Computed values

Q: What does B3LYP give for uraninite (O<sub>2</sub>U)?
A: The U spin moment is 1.72 μ_B.
Experimentally, it has an ordered moment of 1.8 μB (for U, neutron diffraction).

Task: estimate the HSE06+D3 result for AgAsSe<sub>2</sub> (space group R-3m, #166).
Answer: cell volume per atom 20 A^3/atom
Experimentally, it has a volume of 22.54 Å³/atom (diffraction).

Task: estimate the r2SCAN+D3 result for Na6Si3OS8 (space group P21/c).
Answer: E<sub>f</sub> -1.4 eV atom⁻¹

Task: estimate the r2SCAN+rVV10 result for lacunar spinel GaSe<sub>8</sub>V<sub>4</sub> (space group F-43m, #216).
Answer: E<sub>f</sub> -0.9 eV atom⁻¹